Computed values

At the r2SCAN-L level, SrBiO3 (P21/c) (+3% biaxial strain in the (010) plane) shows a mean atomic volume of 16.1 Å³/atom. In the lab, unstrained SrBiO3 (P21/c) shows a volume of 15.38 Å³/atom (diffraction).

At the AK13 level, CrGaB2O6 (R-3) (+2.25% uniaxial strain along [0001]) shows a largest local magnetic moment (spin contribution) of 2.963 μB.

According to DFT-LDA, beta-tin Si (I4$_{1}$/amd) has a reflectance (589 nm) of 69.95 %, a refractive index at 589 nm of 4.649, a refractive index at 193 nm of 0.406 and an imaginary refractive index (193 nm) of 2.782. Experiment gives Si (Fd-3m) a refractive index of 3.5 (mid-infrared).

According to TASK, C11b MoGe$_{2}$ (uniaxial [100] strain of +3%, laterally clamped) has an electronic density of states near the Fermi level (within about 0.2 eV) of 0.131 states/eV per atom.